Experiment gives unstrained Fe4N (Pm-3m) a saturation moment per atom of 1.772 μB (powder, magnetization). According to DFT (PBEsol), Fe4N [#221] (on the lattice of V4N) has a magnetic moment of 2.06 μB/atom.
According to DFT (PBE), GdGa2AlO6 [#8] has a magnetic moment of 0.70 μB/atom.